- CdCN₂ (R-3m): MS-B86bl mean atomic volume 13.8 A^3/atom [lab value: volume 13.10 Å³/atom (diffraction)]
- Al₃Ga₄NP₆ (R3m): GGA-PBEsol (remark: without LO-TO splitting) highest optical phonon frequency at Γ 590 cm^-1
- Pb₄SSeTe₂ (R-3m): PET-MAD-S 1.6 (machine-learned potential) elastic modulus C44 36.79 GPa, VRH Poisson's ratio 0.281, polycrystalline longitudinal sound velocity 3.096 km/s, v_t (polycrystal) 1.707 km/s, Debye temperature from elastic constants 179.2 K
- Al₃CoMn₂ (P4/mmm): PBEsol+DMFT computed electronic band gap 0.00 eV